Crystal & Symmetry & Case & experimental value & Theory & Volume [Å³ per atom] \\
\hline
MgZnSn2As4 & I-4 & +1% biaxial strain in the (100) plane & - & HSE & 26.7 \\
B2AsP & Cm & - & - & r²SCAN & 12.6 \\
WRh4 & I4/mmm & - & - & GGA-PBEsol & 13.9 \\
Ta4ZrRh & P4/mmm & - & - & GGA-PBEsol & 17.5 \\
Li2BeS2 & Ibam & - & - & mBEEF & 14.4 \\
orthorhombic palladium monosilicide & - & uniaxially strained by -2.4% along [001] & unstrained PdSi (Pnma): volume 14.65 Å³/atom (diffraction) & HSE & 14.5 \\
GaAl2BP4 & Pm & - & - & optPBE-vdW & 18.5 \\
ZrAuCl6 & P-1 & - & - & r²SCAN+D3(BJ) & 25.1 \\
HfCu4Al3 & P4/mmm & - & - & r²SCAN & 13.9 \\
Lu10CuAu & I4/mmm & - & - & r²SCAN & 26.5 \\
ScHfMo4 & F-43m & under an applied pressure of 5 GPa & - & TM & 17.4 \\
PdPtAgGa & I4/mmm & - & - & r²SCAN & 15.3 \\
Ba2ZnO2I2 & C2/m & - & - & PBEsol+D3(BJ) & 25.5 \\
Ga2AlAs3 & P3m1 & - & - & r²SCAN & 22.8 \\
Rb3Tl2InO6 & C2/m & - & - & r²SCAN+D3(BJ)-ATM & 16.2 \\
KRuO3 & P4/mmm & - & - & HSE & 11.4 \\